Compound	Space group	Case	expt.	Method	Remark	Result
Ba₃Fe₂GeO₉	#164	-	-	M06-SX	-	largest atomic spin magnetic moment 3.915 μB
W-Mn-Ru compound W₂MnRu₃	#123	-	-	mBEEF	not the ground state; doubtful	largest atomic spin magnetic moment 2.883 μB
barium strontium cobalt oxide BaSrCo₄O₈	#147	uniaxial strain ε = +3% along [0001]	-	HSE06 hybrid DFT	-	largest atomic spin magnetic moment 2.914 μB
Nd2CoO4	I4/mmm	-	-	GGA-PBEsol	-	largest atomic spin magnetic moment 2.728 μB
BaNiTe2O8	R-3	spins parallel	-	r2SCAN meta-GGA	-	largest atomic spin magnetic moment 1.623 μB
cesium lithium iron chloride Cs₂LiFeCl₆	#225	-	-	r2SCAN meta-GGA	not the ground state	largest atomic spin magnetic moment 4.011 μB
LiSc2OsO6	P21/c	-	-	HSE06 hybrid DFT	-	largest atomic spin magnetic moment 2.202 μB
antifluorite potassium hexachlororhenate	-	-	ordered moment 2.6 μB (for Re, 4.2 K)	GGA-PBEsol	not the ground state	largest atomic spin magnetic moment 2.292 μB
zirconium vanadium oxide ZrV₃O₆	#148	in the ZrNb₃O₆ lattice	-	r2SCAN meta-GGA	-	largest atomic spin magnetic moment 1.874 μB
ErAlH6	R-3m	-	-	DFT-LDA	-	largest atomic spin magnetic moment 2.674 μB
nickel metaborate (NiB₂O₄)	#15	90° spiral spin structure	-	WC	-	largest atomic spin magnetic moment 1.577 μB; magnetic energy difference E − E(FM start) 1.348 meV per Ni atom
Sr₂CuN₂O₈	#12	-	-	GGA-PBEsol	-	largest atomic spin magnetic moment 0.044 μB
LaCuSb₂O₇Cl	#123	pressure: 3 GPa	-	PBEsol+SOC	-	largest atomic spin magnetic moment 0.558 μB; largest orbital moment magnitude on any atom 0.039 μB
cerium telluride Ce₃Te₄	#220	-	ordered moment 0.66 μB (for Ce, 1.5 K, neutron powder diffraction)	HISS	doubtful: the run may have ended in a false, metastable or unconverged electronic or spin state	largest atomic spin magnetic moment 1.260 μB
bismuth ferrite (BiFeO₃)	#99	uniaxial strain ε = +2.4% along [110]	unstrained BiFeO3 (R3c): ordered moment 3.8 μB (for Fe, approximate)	B3PW91	-	largest atomic spin magnetic moment 4.029 μB
NbAu6Ni	P4/mmm	-	-	vdW-DF2	doubtful: a missing or small moment may come from starting with too little spin, or none	largest atomic spin magnetic moment 0.000 μB
zinc manganese chromium oxide ZnMn₂CrO₆	#146	ε_biax = -0.75% in the (0001) plane	-	r2SCAN meta-GGA	-	largest atomic spin magnetic moment 3.402 μB; energy relative to the unstrained structure 1.351 meV per atom; average in-plane normal stress (+ tensile, − compressive) -2.731 GPa
barium indium vanadium fluoride BaInVF₆	#156	up-up-down spin configuration	-	EV93	-	largest atomic spin magnetic moment 1.855 μB
barium molybdenum vanadium oxide BaMoV₂O₈	#164	-	-	TASK	-	largest atomic spin magnetic moment 1.498 μB
dimanganese nitride (Mn₂N)	#162	up-up-down spin configuration	Mn2N (orthorhombic, Pbcn): ordered moment 1.6 μB (for Mn, 120 K)	PBEsol+SOC	-	largest atomic spin magnetic moment 1.837 μB; largest orbital moment magnitude on any atom 0.008 μB; energy difference ΔE with respect to the FM-initialised solution -19.76 meV per Mn atom
rubidium lithium chromium iodide Rb₂LiCrI₆	#164	ε_biax = -1.5% in the (0001) plane	-	AM05	-	largest atomic spin magnetic moment 2.985 μB
gadolinium vanadate (GdVO₄)	#141	uniaxial strain ε = -2.4% along [001]	-	r2SCAN meta-GGA	-	largest atomic spin magnetic moment 6.750 μB; energy relative to the unstrained structure 7.148 meV per atom; uniaxial stress (tension positive) -6.904 GPa
strontium iridium indium oxide Sr₂IrInO₆	#12	ε_biax = +0.75% in the (001) plane	-	HSE06 hybrid DFT	-	largest atomic spin magnetic moment 1.263 μB
potassium oxopentachloromolybdate(V) (K₂MoOCl₅)	#107	-	-	ωB97X	-	largest atomic spin magnetic moment 0.920 μB
silver thallium vanadium fluoride AgTlVF₆	#216	-	-	HSE06 hybrid DFT	-	largest atomic spin magnetic moment 1.046 μB
Np-Al compound NpAl₃	#221	-	ordered moment 1.3 μB (polycrystal, for Np, neutron diffraction and 237Np Mössbauer spectroscopy)	PBEsol+SOC	-	largest atomic spin magnetic moment 3.374 μB; largest orbital moment magnitude on any atom 2.484 μB
Mg6MnO8	Fm-3m	-	-	r2SCAN meta-GGA	-	largest atomic spin magnetic moment 2.857 μB
lead copper fluoride PbCuF₄	#12	-	-	LAK	-	largest atomic spin magnetic moment 0.763 μB
barium manganese fluoride BaMn₂F₆	#162	parallel spin alignment	-	mBEEF	-	largest atomic spin magnetic moment 4.642 μB
vanadium tantalum niobium oxide V₂TaNbO₈	#35	ferromagnetically ordered	-	HSE06 hybrid DFT	-	largest atomic spin magnetic moment 1.857 μB
sodium iron bismuth oxide NaFeBi₂O₆	#146	-	-	r2SCAN+rVV10	-	largest atomic spin magnetic moment 4.080 μB
AmO2	P42/mnm	-	-	PBEsol+SOC	-	largest atomic spin magnetic moment 4.825 μB; largest orbital moment magnitude on any atom 1.222 μB; ΔE vs. fluorite phase 126.7 meV per atom